First-principles data

1. La4AgZn2Al (C2/m), C2/m configuration: BEEF-vdW density of states within about 0.4 eV of the Fermi level 0.952 states/eV per atom
2. Co3AuSn6 (R-3m): GGA-PBEsol (remark: without LO-TO splitting) highest zone-center phonon 213 cm-1
3. Zr3ReAl3Si2 (P-62m): r²SCAN lattice constant a 6.604 Å, lattice constant c 4.110 Å, density 6.385 g/cm³, mean distance to the nearest neighbour 2.659 Å, shortest distance from Si to its first shell of neighbours 2.579 Å, longest distance from Si to its first shell of neighbours 2.845 Å
4. NaLiZnO2 (P3m1), -1.2% uniaxial strain along [0001]: HSE mean transverse strain 0.293 %
5. ordered PbHgSe0.5Te1.5 (Pmm2): HSE calculated band gap 0.00 eV
6. Ba2MnTeO6 (Fm-3m): WC largest spin moment on one atom 4.066 μB [expt.: ordered moment 4.34 μB (for Mn, 2.1 K, neutron powder diffraction)]
7. Nb3Mo3PbGe (R3), +3% uniaxial strain parallel to [0001]: LDA calculated band gap 0.00 eV
8. Ag2CoSnS4 (I-4), (001)-plane biaxial strain: +0.5%: HSEsol largest spin moment on one atom 2.508 μB
9. CsInBiH (P3m1): r2SCAN+rVV10 bulk modulus 22 GPa
10. Cd4SnTe5 (R-3m): r²SCAN formation energy -0.39 eV/atom
11. CsNaVF2Br4 (I-4m2): r²SCAN magnetic moment 0.11 μB/atom
12. VFe (P4/nmm): r²SCAN (remark: doubtful) density 7.159 g/cm³, mean distance to the nearest neighbour 2.501 Å, lattice constant a 2.920 Å, lattice constant c 5.810 Å, mean distance from the Fe site to its 14 nearest neighbours 2.680 Å
13. potassium hexafluororhenate(IV) (K2ReF6) (P-3m1): GGA-PBEsol elastic constant C44 11.73 GPa, largest spin moment on one atom 2.323 μB, Poisson's ratio (Hill average) 0.302, longitudinal speed of sound in a polycrystal 3.224 km/s, transverse speed of sound in a polycrystal 1.717 km/s, elastic Debye temperature 231.9 K
14. LuSeCl (Pmmn): HSE06+D3 volume 28.0 Å³/atom
15. Mg2Ni2Si3 (C2/m): r²SCAN density of states within about 0.2 eV of the Fermi level 0.279 states/eV per atom
16. Zn3PbTe4 (Pm-3m): vdW-DF2 formation energy -0.20 eV/atom
17. HP1-silicon disulfide (P2_1/c): evGW0@r2SCAN calculated band gap 5.17 eV
18. Zr5TeS3 (Cm): GGA-PBEsol volume 20.8 Å³/atom
19. ordered PbSe0.5Te0.5 (Fd-3m): r²SCAN formation energy -0.59 eV/atom
20. Ba3Ga4Ge2 (C2/m): SevenNet-l3i5 (machine-learned potential) lowest optical phonon at the zone centre (negative if imaginary) 20.96 cm⁻¹
21. Mo2IrAg2Pt3 (Pmm2), -1% uniaxial strain parallel to [001]: GGA-PBEsol density of states within about 0.2 eV of the Fermi level 0.916 states/eV per atom, energy relative to the unstrained cell 1.194 meV/atom, uniaxial stress, positive in tension -2.630 GPa
22. ordered Mo3Sn0.5Si0.5 (P4/mmm): GGA-PBEsol density of states within about 0.2 eV of the Fermi level 0.801 states/eV per atom, shear modulus (Hill average) 58.31 GPa, Young's modulus (Hill average) 161.8 GPa, elastic constant C11 318.8 GPa, elastic constant C12 198.4 GPa, elastic constant C13 204.6 GPa
23. La2CCl2 (P-3m1): r2SCAN+D3(BJ) (remark: without LO-TO splitting) highest zone-center phonon 451 cm-1
24. CrPt2Al (P4/mmm): r²SCAN transverse speed of sound in a polycrystal 2.635 km/s, elastic Debye temperature 358.3 K